First-principles data

With DFT-HSE06, we obtain for As1 O6 Sn1 V1 (space group P312) (remark: not the ground state) a volume of 10.3 Å³ per atom.
Calculations on F6 Li1 Ru1 (space group P312) with DFT-r2SCAN yield a volume of 11.8 Å³ per atom.
With PET-OMat-S (machine-learned potential), we obtain for ordered BeGeP₁.₅Sb₀.₅ (space group C2) a volume of 19.6 Å³ per atom.
With PET-OMAD-S+D3(BJ) (machine-learned potential), we obtain for ordered Mg₀.₅Cd₀.₅Se (space group P4̄m2) a volume of 26.3 Å³ per atom.
Calculations on ordered Hf₀.₂₅Zr₀.₂₅Ti₀.₅N (space group Cmmm) with DFT-PBEsol yield a volume of 10.6 Å³ per atom.
With SevenNet-l3i5 (machine-learned potential), we obtain for Al2 O5 Zn2 (space group Ima2) a volume of 10.2 Å³ per atom.
With r²SCAN+D3(BJ), we obtain for stannite Cu₂CdSiTe₄ a volume of 27.5 Å³ per atom.
Calculations on BaLuO6Br (space group P312) with DFT-r2SCAN yield a volume of 15.7 Å³ per atom.
With DFT-HSE06, we obtain for Ag1 Pt1 W1 (space group P4/nmm) a volume of 16.0 Å³ per atom.
Calculations on Ag1 Rh2 Zr1 (space group P4/mmm) with TM yield a volume of 15.8 Å³ per atom.
With DFT-PBEsol, we obtain for ordered Cd₀.₅Zn₀.₅Se₀.₇₅Te₀.₂₅ (space group C2) a volume of 26.4 Å³ per atom.
Calculations on Cd3 Nb2 O8 (space group C2/m) with BLYP yield a volume of 15.4 Å³ per atom.
Calculations on Mo2 Si3 Ti1 (space group Amm2) (under uniaxial strain of -0.75% in the [010] direction) with rev-vdW-DF2 yield a volume of 14.2 Å³ per atom.
With DFT-PBEsol, we obtain for 2H-CuAlO₂ (under uniaxial strain of -1.5% in the [11̄00] direction) a volume of 9.8 Å³ per atom. In experiments on unstrained CuAlO2 (P63/mmc), the volume is 9.99 Å³/atom (diffraction).
With DFT-r2SCAN, we obtain for CuPt-ordered Ga₀.₅Al₀.₅As a volume of 22.8 Å³ per atom.
Calculations on As3 Ga5 N2 (space group R3m) (P = 6 GPa) with DFT-HSE06 yield a volume of 17.0 Å³ per atom.